At the r2SCAN meta-GGA level, Li5AuO4 (No. 82) shows a volume of 9.6 Å³ per atom.
According to r²SCAN+rVV10, CaMgMo6S8 (P1) has a volume of 18.5 Å³ per atom.
According to r²SCAN+rVV10, CsCdBi (No. 129) has a volume of 37.9 Å³ per atom.
At the r2SCAN meta-GGA level, NbSe (P-43m) shows a volume of 19.2 Å³ per atom.
According to HSE06 hybrid DFT, TiO(SO4) (titanium oxysulfate) (No. 62) has a volume of 12.4 Å³ per atom. Measurements on it find a volume of 12.95 Å³/atom (298 K, diffraction).
At the r2SCAN meta-GGA level, BaRuRhGe2 (I-4m2) shows a volume of 21.1 Å³ per atom.
According to r²SCAN+rVV10, Ba3InS4Cl (No. 140) has a volume of 27.9 Å³ per atom. Measurements on Ba3InS4Cl (I4/mcm) find a volume of 27.93 Å³/atom (296 K, diffraction).
At the r²SCAN+rVV10 level, Zn2ScTe4 (No. 12) shows a volume of 29.2 Å³ per atom.
According to r2SCAN meta-GGA, BaLa22ThOTe47 (No. 1) has a volume of 32.8 Å³ per atom.
At the r2SCAN meta-GGA level, Ba2B2O5 (P21) shows a volume of 15.9 Å³ per atom.
According to r2SCAN meta-GGA, DyCo2In (No. 51) has a volume of 18.0 Å³ per atom.
At the r²SCAN+rVV10 level, ordered In0.3Al0.7Sb (No. 21) shows a volume of 30.7 Å³ per atom.
According to r2SCAN meta-GGA, MnCu4O2 (R-3) has a volume of 10.8 Å³ per atom.
According to r2SCAN meta-GGA, Na4Zn3Se5 (No. 62) has a volume of 22.6 Å³ per atom.
At the r2SCAN meta-GGA level, Cs5Ge3 (No. 5) shows a volume of 60.0 Å³ per atom.
According to r²SCAN+rVV10, HgBeO2 (P21) has a volume of 12.3 Å³ per atom.
At the r2SCAN meta-GGA level, YPtNbO6 (No. 33) shows a volume of 12.0 Å³ per atom.
According to r2SCAN meta-GGA, W4Al3B4 (No. 71) has a volume of 11.3 Å³ per atom.
At the r2SCAN meta-GGA level, Ca13Bi3Se4I9 (No. 146) shows a volume of 34.8 Å³ per atom.
According to r2SCAN meta-GGA, BeSn2Si2O7 (P-421m) has a volume of 15.2 Å³ per atom.
At the r2SCAN meta-GGA level, Dy3Ni13B2 (P6/mmm) shows a volume of 12.4 Å³ per atom.
According to r2SCAN meta-GGA, CeTh3O8 (I-43m) has a volume of 14.3 Å³ per atom.
According to r2SCAN meta-GGA, L11 PtAg has a volume of 16.0 Å³ per atom.
At the r²SCAN+rVV10 level, Al12C5S8 (No. 82) shows a volume of 16.1 Å³ per atom.